First-principles data

MS2 gives CsCl-type ScAg a density of states within about 0.2 eV of the Fermi energy of 0.725 states/eV per atom and a mean carrier speed at the Fermi energy of 5.229 10⁵ m/s.
DFT-LDA predicts that MoTaSe₄ (P6̄m2) (remark: doubtful: it includes the strain energy of another functional's geometry) has a formation energy from the elements of -0.8 eV/atom.
DFT (PBE) gives Co₆FeMn (P4/mmm) (+2.4% biaxial strain in the (100) plane) a net spin moment of 1.5 μ_B/atom.
MACE-MPA-0 (machine-learned potential) predicts that NbHfC₂ (Imma) has an atomic volume of 12 Å³/atom.
Measurements on C (diamond, Fd-3m) find a highest zone-centre phonon of 1332 cm⁻¹ (single crystal, Raman). CHGNet 0.3.0 (machine-learned potential) predicts that C (Cmcm) (remark: without LO-TO splitting) has a highest optical phonon frequency at Γ of 1204 cm⁻¹.
DFT (PBEsol) predicts that Al₃P₂As (P3m1) has an electron effective mass m* of 0.32 m_0.
Experiment gives unstrained SnCdO3 (Pnma) an optical gap of 3.0 eV (at an unstated temperature). HSE06@PBE gives SnCdO₃ (C2/m) (-3% biaxial strain in the (001) plane, other dimensions held) a calculated band gap of 2.3 eV.
DFT (PBE) predicts that Y2Al2GeSi (C2/m) (+3% biaxial strain in the (100) plane) has a unit-cell parameter a of 15.62 Å, a unit-cell edge length b of 4.157 Å, a c lattice constant of 10.71 Å, a ρ_calc of 4.357 g/cm3, an average nearest-neighbor distance ⟨dNN⟩ of 2.821 Å and a distance from silicon to the closest atom in its first coordination shell of 2.722 Å.
DFT (PBE) gives TiSiO₄ (Cmmm) (+1% biaxial strain in the (010) plane) a lowest ω_opt(Γ) (< 0 if imaginary) of -116.2 cm⁻¹.
PET-OMat-S (machine-learned potential) predicts that NbTi3Si4 (Pmmm) (+2.4% biaxial strain in the (001) plane, other dimensions held) has a ΔE vs. the undeformed cell of 14.79 meV/atom and an average in-plane stress (σxx + σyy)/2 (tensile > 0) of 6.069 GPa.
DFT (PBE) gives ordered Al₀.₅Ga₁.₅O₃ (R3) an electron effective mass m* of 0.26 m_0.
HSE06@PBE predicts that CaMgRb2F6 (Fm-3m) (-1% uniaxial strain along [001]) has a calculated band gap of 9.0 eV.
DFT (PBEsol) gives Au5Sb (R32) (+1.6% biaxial strain in the (0001) plane) an average in-plane stress (σxx + σyy)/2 (tensile > 0) of 1.326 GPa.
BLYP gives TiAl₂BaO₆ (P4/mmm) an electron effective mass m* of 0.95 m_0.
r2SCAN meta-GGA gives Cr₂WNbN₂ (P4/nmm) (+0.75% biaxial strain in the (100) plane) an atomic volume of 11 Å³/atom.
BLYP gives a free-standing 2D crystal of CrOCl a valence band maximum below the vacuum level of 5.6 eV.
r2SCAN meta-GGA gives ordered HfS₁.₅Se₀.₅ (P3m1) (remark: doubtful: it includes the strain energy of another functional's geometry) a formation energy from the elements of -1.8 eV/atom.
DFT (PBE) predicts that ordered InGa₀.₅Al₀.₅O₃ (R3) has an atomic volume of 11 Å³/atom.
DFT (PBE) predicts that Cd3ZnO4 (Imm2) has a formation energy from the elements of -1.1 eV/atom.
r2SCANh gives Ga₂SbB₃N₆ (R3) (at 3 GPa) a calculated band gap of 2.8 eV.
DFT (PBE) gives MoTiC (I4̄m2) (+0.5% biaxial strain in the (001) plane) an ε⊥ (normal to the (001) plane) of -0.466 %.
DFT-LDA gives ordered In₀.₅Ga₀.₅P₀.₅Sb₀.₅ (Pmm2) (+1% biaxial strain in the (001) plane) a calculated band gap of 0.0 eV.
DFT (PBEsol) predicts that SnPbLa₂O₆ (R3̄) has a total (electronic + ionic) dielectric constant of 26.
DFT (PBEsol) predicts that Al₅Ni (C2/m) (+3% biaxial strain in the (001) plane) has an atomic volume of 15 Å³/atom.
DFT (PBE) gives AlBiO₃ (R3m) a calculated minimum direct band gap of 3.015 eV.
r2SCAN+D3(BJ) gives Bi₂O₂Se (I4/mmm) (at 4.5 GPa) a calculated band gap of 0.9 eV.
PET-MAD-S 1.6 (machine-learned potential) gives InAlAsSb (P3m1) an atomic volume of 29 Å³/atom.
DFT-LDA gives ordered Sn₀.₅Ge₀.₅ (I4̄m2) (-0.5% biaxial strain in the (110) plane) a calculated band gap of 0.0 eV.
PBE+D2 predicts that ZrCl₄ (P2/c) has a calculated minimum direct band gap of 3.567 eV.
GW (G0W0 from PBE) predicts that Y₂SSe₂ (P6̄m2) (-1% biaxial strain in the (0001) plane) has a calculated band gap of 2.1 eV.
DFT (PBEsol) predicts that MoHfN₂ (P3̄m1) (remark: doubtful) has a mean carrier speed at the Fermi energy of 3.798 10⁵ m/s.
r2SCAN+D3(BJ) gives SI (Aea2) an atomic volume of 33 Å³/atom.